compound & space group & case & method & volume [Å³ per atom] & measured \\
\hline
TaGe2 & P6222 & - & HSE12s & 15.9 & volume 15.79 Å³/atom (diffraction) \\
WZ indium(III) phosphide & - & - & DFT (r2SCAN) & 25.8 & InP (F-43m): volume 25.03 Å³/atom (diffraction) \\
tetragonal MgZnGeS4 & I-4 & +1.2% uniaxial strain parallel to [110] & DFT-PBEsol & 21.3 & - \\
Sc2AlN3 & Immm & +1.2% uniaxial strain along [010] & SevenNet-l3i5 (machine-learned potential) & 10.7 & - \\
Rb2Li2MgZnSe4 & C222 & - & DFT (r2SCAN) & 25.3 & - \\
RbBeCl3 & Cmc21 & +0.8% uniaxial strain along [001] & DFT (r2SCAN) & 27.1 & - \\
perovskite gadolinium scandate & - & +3% uniaxial strain parallel to [100] & DFT (r2SCAN) & 12.6 & unstrained GdScO3 (Pnma): volume 12.47 Å³/atom (diffraction) \\
SrAuP & P-6m2 & - & DFT (r2SCAN) & 23.2 & - \\
monoclinic Ga3AlPN3 & Pm & - & hybrid DFT (HSE06) & 13.1 & - \\
Ba2SrAg & P4mm & - & DFT (r2SCAN) & 46.4 & - \\
tetragonal Ta3VRh4 & I4/mmm & - & PET-OMat-S (machine-learned potential) & 15.4 & - \\
tetragonal Au6Cu & P4/mmm & - & r2SCAN+rVV10 & 17.8 & - \\